DFT results

| Compound | Space group | System | Functional | Remark | Real part of the refractive index | Birefringence Δn | experiment |
|---|---|---|---|---|---|---|---|
| barium zinc tungsten oxide Ba₂ZnWO₆ | No. 225 | - | PBE+U | of the electrons alone, at long wavelengths | 2.19 | 0.000 | - |
| rock-salt KCl | No. 225 | geometry: r2SCAN-rVV10 | r2SCAN | of the electrons alone, at long wavelengths | 1.51 | 0.000 | refractive index = 1.47 (infrared optical material) |
| zabuyelite (Li₂CO₃) | No. 15 | - | HSEsol | of the electrons alone, at long wavelengths | 1.52 | 0.137 | refractive index = 1.43 (monoclinic, at 589 nm, lower of two listed values) |
| wolframite-type MgMoO₄ | - | - | B3LYP | of the electrons alone, at long wavelengths | 2.05 | 0.232 | MgMoO4 (C2/m): refractive index = 1.82 (powder, at 589 nm, least principal value, grain immersion in white light) |
| orthorhombic LaGaO₃ | No. 62 | - | PBE0 | of the electrons alone, at long wavelengths | 2.08 | 0.0286 | - |
| cubic GeTe | Fm-3m | - | PBE | of the electrons alone, at long wavelengths | 8.74 | 0.000 | GeTe (R3m): refractive index = 6 |
| calcite (CaCO₃) | - | - | r²SCAN+D3 | of the electrons alone, at long wavelengths | 1.62 | 0.172 | refractive index = 1.63 (powder, filler pigment), size of the birefringence = 0.17 (calcite, at 589 nm) |
| barium titanium oxide BaTi₄O₉ | No. 59 | - | PBE | of the electrons alone, at long wavelengths | 2.38 | 0.0631 | refractive index = 2.44 (orthorhombic, at 589 nm, greatest principal value) |
| gamma-CuI | - | - | PBE | of the electrons alone, at long wavelengths | 2.52 | 0.000 | refractive index = 2.346 (marshite, at 589 nm, natural crystal) |
| rhombohedral KIO₃ | - | geometry: r2SCAN-rVV10 | r2SCAN | of the electrons alone, at long wavelengths | 1.90 | 0.152 | KIO3 (triclinic, P1): refractive index = 1.828 (single crystal, at 500 nm, middle principal value) |
| Mg2Si | Fm-3m | - | B3LYP | of the electrons alone, at long wavelengths | 3.54 | 0.000 | refractive index = 4 (at 550 nm, approximate value) |
| barium titanium oxide BaTi₅O₁₁ | No. 14 | crystal structure from r2SCAN with D4 dispersion | r2SCAN | of the electrons alone, at long wavelengths | 2.33 | 0.0711 | - |
| gahnite (ZnAl₂O₄) | - | - | r²SCAN+D3 | of the electrons alone, at long wavelengths | 1.79 | 0.000 | refractive index = 1.805 (spinel, at 589 nm) |
| antifluorite Mg₂Ge | - | - | revPBE | of the electrons alone, at long wavelengths | 4.13 | 0.000 | refractive index = 3.9 (at 550 nm, approximate value) |
| galena (PbS) | Fm-3m | - | B3LYP | of the electrons alone, at long wavelengths | 3.44 | 0.000 | refractive index = 4 (at 10600 nm, 298 K) |
| YInO3 | P63cm | - | r²SCAN0 | of the electrons alone, at long wavelengths | 1.90 | 0.0181 | - |